1. HfSn3S8 (C2/m), +0.5% biaxial strain in the (100) plane: LDA theoretical lowest direct band-gap energy E_dir 0.702 eV
2. C2 N2 Nb3 V1 (R3m): PBEsol enthalpy of formation -0.88 eV/atom
3. ordered PtGe₀.₃₇₅Si₀.₆₂₅ (Pm), -0.5% (001) biaxial strain: PBE average DOS within approximately ±0.4 eV of the Fermi level 0.275 states/eV per atom, strain energy per atom 0.736 meV per atom, ⟨σ_∥⟩ (tension positive) -1.187 GPa
4. rhombohedral BaTiO3 (R3m): PBE (remark: without LO-TO splitting) highest-frequency Γ mode without LO–TO splitting 553 1/cm; vs observed: highest zone-centre phonon = 522 cm⁻¹ (single crystal, Raman scattering)
5. VPtAuSi3 (Pmc21): PBE V/N 14.9 Å³/atom
6. yttrium oxyselenide (Y₂O₂Se) (P-3m1): PBE static ε_r 14.9
7. As1 Ga1 In1 N1 (R3m), under biaxial strain of +2% in the (11-20) plane, other dimensions fixed: PBEsol mean nearest-neighbour (NN) spacing 2.262 Å, min. N–1NN distance 2.143 Å, distance from nitrogen to the furthest atom in its first coordination sphere 2.186 Å
8. Zr2NbV2Re (C2/m), -3% biaxial strain in the (010) plane: PBE theoretical E_gap 0.00 eV
9. ScInN2 (C2/m), +1.6% biaxial strain in the (001) plane, other dimensions held: PBE mean nearest-neighbour (NN) spacing 2.301 Å, min. Sc–1NN distance 2.282 Å, distance from scandium to the furthest atom in its first coordination sphere 2.336 Å
10. w-boron nitride (P6₃mc): HSEsol theoretical E_gap 6.40 eV; vs observed: BN (P63/mmc): optical gap = 5.96 eV (deep-UV photoluminescence)
11. Ga1 P4 Y3 (Pm-3m): r²SCAN mass density 4.321 g/cm^3, mean nearest-neighbour (NN) spacing 2.807 Å, lattice constant a 5.614 Å, average distance from the Ga site to its 6 nearest neighbors 2.807 Å
12. B1 hafnium nitride, +1.2% (001) biaxial strain: optB88-vdW V/N 11.7 Å³/atom; vs observed: unstrained HfN (Fm-3m): volume = 11.53 Å³/atom (diffraction)
13. ordered HgS₀.₅Se₀.₅ (Cm): LDA V/N 26.4 Å³/atom
14. ordered Sn₀.₃₇₅Si₀.₁₂₅Ge₀.₅ (P-43m), -0.8% (001) biaxial strain: PBE mass density 5.103 g/cm^3, mean nearest-neighbour (NN) spacing 2.547 Å, min. Si–1NN distance 2.480 Å, distance from silicon to the furthest atom in its first coordination sphere 2.480 Å, relative change in the (001) interplanar spacing 0.671 %
15. Mo2 N3 W1 (P-3m1): PET-OMAD-S (machine-learned potential) VRH shear modulus G 205.2 GPa, polycrystalline Young's modulus (Hill) 515.7 GPa, elastic constant C11 536.8 GPa, elastic constant C12 244.3 GPa, elastic constant C13 238.0 GPa, elastic constant C33 682.3 GPa
16. HfZrN2 (P4/mmm), -1% uniaxial strain along [110]: LDA average DOS within approximately ±0.2 eV of the Fermi level 0.316 states/eV per atom, average v_F 9.899 10⁵ m/s
17. 1T''-niobium ditelluride: PBE+D3(BJ) minimum distance from Nb to any other atom 2.673 Å
18. NbVSi2 (Cmmm): LDA (VWN) total density of states (TDOS) at E_F 0.661 states/eV per atom, average v_F 4.900 10⁵ m/s
19. C2 Ta1 W1 (P4/mmm), under biaxial strain of +2.4% in the (001) plane, other dimensions fixed: r²SCAN (remark: doubtful) strain energy per atom 33.06 meV per atom
20. Mn2SeTe (P2/m), +3% uniaxial strain along [001]: PET-OMat-S (machine-learned potential) V/N 22.7 Å³/atom
21. CuAl2 (I4/mmm), on the lattice of RuAl2: PBE+SOC theoretical E_gap 0.00 eV; vs observed: unstrained CuAl2 (CuAl2 type, I4/mcm): band gap = 0 eV (a metal, no gap)
22. Nb2 Pd3 Se8 (Pbam): PBEsol (remark: doubtful) orientationally averaged effective hole mass (harmonic average) 0.827 m0
23. Ca2SnTeO6 (C2/m): SevenNet-l3i5 (machine-learned potential) bulk modulus K 134 GPa
24. ordered HgTe₀.₅S₀.₅ (P-4m2): PBEsol (remark: doubtful: it includes the strain energy of another functional's geometry) enthalpy of formation -0.15 eV/atom